compound	symmetry	system	experiment	theory	remark	result
B2 ZrRu	Pm-3m	at 20 GPa	ZrRu (Pm-3m) at ambient pressure: volume = 17.21 Å³/atom (diffraction)	RPBE	-	mean atomic volume 16.2 Å^3/atom
CuGe2	Fmmm	-	-	GGA-PBEsol	-	heat of formation 0.09 eV atom⁻¹
rhombohedral W₂CSi	R-3m	-	-	GGA-PBEsol	-	mean atomic volume 12.6 Å^3/atom
zinc-blende silicon carbide	-	+2% uniaxial strain along [001]	-	Tersoff (force field)	-	softest optical mode frequency at q = 0 (negative if unstable) 945.9 cm^-1
thortveitite (scandium disilicate)	-	-	-	GGA-PBE	-	hole effective mass (harmonic mean over directions) 3.247 m₀
laurite (ruthenium disulphide)	-	-	-	GGA-PBE	-	isotropic Poisson ratio (VRH) 0.214; speed of sound (longitudinal, polycrystalline) 7.433 km/s; S-wave velocity of the polycrystalline material 4.481 km/s; elastic-constant Debye temperature TD 597.9 K
hexagonal AuPbO₂	P6₃/mmc	+1.6% uniaxial strain along [0001]	-	PET-MAD-S 1.6 (machine-learned potential)	-	mean atomic volume 18.1 Å^3/atom
ScAlGa2N4	Pm	+1.8% shear strain between [001] and [100]	-	GGA-PBEsol	-	average nearest-neighbor distance 1.929 Å; shortest Sc–X distance (X in the first shell) 2.021 Å; longest center-to-vertex distance in the Sc coordination polyhedron 2.117 Å
MgZnSe2	P3m1	-	-	r²SCAN	-	conduction-band effective mass 0.16 m₀
tetragonal Sr₂CaTi₂O₇	I4mm	-0.75% uniaxial strain along [001]	-	GGA-PBE	-	mean atomic volume 12.9 Å^3/atom
monoclinic Mo₄S₃Se₂Te₃	Pm	-	-	GLLB-SC	-	calculated energy band gap 0.98 eV
tetragonal ZnCd₂F₂Br₄	P4/mmm	-	-	PBE0@PBE	-	calculated energy band gap 3.24 eV
thenardite-type silver(I) sulfate	-	-	optical gap = 3.86 eV (at room temperature, by diffuse reflectance, on a polycrystalline sample)	HSE06@PBE	-	calculated energy band gap 2.94 eV
cubic trinickel aluminide	Fm-3m	at 3 GPa	-	GGA-PBEsol	-	density of states N(E) averaged over approximately EF ± 0.2 eV 0.693 states/eV per atom; average electron speed at the Fermi level 3.161 10⁵ m/s
CsCl-type AlRh	-	on the lattice of FeRh	-	GGA-PBE	-	average electron speed at the Fermi level 4.826 10⁵ m/s; Hill shear modulus 88.57 GPa; Hill-averaged Young's modulus 229.9 GPa; elastic tensor component C11 279.9 GPa; elastic tensor component C12 144.7 GPa; elastic tensor component C44 106.1 GPa
tetragonal ThSbSe	P4/nmm	on the lattice of ThSbTe	-	SevenNet-0 (machine-learned potential)	-	elastic tensor component C44 18.81 GPa; isotropic Poisson ratio (VRH) 0.344; speed of sound (longitudinal, polycrystalline) 3.008 km/s; S-wave velocity of the polycrystalline material 1.468 km/s; elastic-constant Debye temperature TD 157.7 K
monoclinic Co₆Pd	C2/m	-3% biaxial strain in the (100) plane	-	PET-OMat-S (machine-learned potential)	-	mean atomic volume 11.2 Å^3/atom
MoTe2	-	sheet	-	revPBE	-	calculated energy band gap 1.08 eV
trigonal CuBiSbCl	P3m1	-	-	LDA (VWN)	-	calculated minimum direct band gap 0.498 eV
trigonal Ga₄Te₂SeS	P3m1	-2.4% uniaxial strain along [11-20]	-	MACE-MPA-0+D3(BJ) (machine-learned potential)	-	mean atomic volume 26.1 Å^3/atom
M'-yttrium tantalate	P2/c	-	optical gap = 5.1 eV (at an unstated temperature, from absorption and luminescence, on a powder)	GGA-PBE	-	calculated energy band gap 4.04 eV
orthorhombic Sn₂ZrTiO₆	Pmm2	+3% uniaxial strain along [010], other dimensions held	-	GGA-PBEsol	-	conduction-band effective mass 0.33 m₀
Sn₂SeTe₃	-	ultrathin sheet	-	r²SCAN	doubtful	ionization energy 5.35 eV
tetragonal La₃V₃Tl₂C₂	P-4m2	-	-	GGA-PBE	-	mean atomic volume 21.3 Å^3/atom
trigonal CaZn₂O₃	P3m1	-	-	r²SCAN	-	heat of formation -2.04 eV atom⁻¹
LiBiO3	R-3c	-2% biaxial strain in the (0001) plane	-	SevenNet-l3i5 (machine-learned potential)	-	mean atomic volume 12.3 Å^3/atom
hexagonal HfVNi₆	P-6m2	-	-	GGA-PBE	-	mean atomic volume 12.0 Å^3/atom
monoclinic Ti₂NbMoS₈	C2/m	+0.5% biaxial strain in the (100) plane	-	GGA-PBEsol	-	longest center-to-vertex distance in the Nb coordination polyhedron 2.446 Å; lattice strain perpendicular to the (100) planes -0.426 %
hexagonal chromium disilicide	P6₄22	+1.2% uniaxial strain along [0001]	unstrained CrSi2 (hexagonal, P6222): density = 5 g/cm³ (theoretical density); unstrained CrSi2 (γ hP9, P6222): a = 4.42 Å	r²SCAN	-	lattice parameter a 4.355 Å; c-axis length 6.392 Å; crystallographic density Dx 5.132 g/cm^3; average nearest-neighbor distance 2.473 Å; shortest Si–X distance (X in the first shell) 2.472 Å; longest center-to-vertex distance in the Si coordination polyhedron 2.519 Å
monoclinic Hf₃TiS₈	P2/m	-	-	PBE+D3(BJ)	-	mean atomic volume 20.7 Å^3/atom
hexagonal Ca₃Li₃SbPAs	P-6	-	-	GGA-PBEsol	-	crystallographic density Dx 3.204 g/cm^3; average nearest-neighbor distance 2.827 Å; lattice parameter a 7.182 Å; c-axis length 4.278 Å; mean distance between the lithium site and the 12 closest atoms 3.081 Å
tetragonal SbRuO₃	P4mm	-	-	GGA-PBEsol	-	heat of formation -0.81 eV atom⁻¹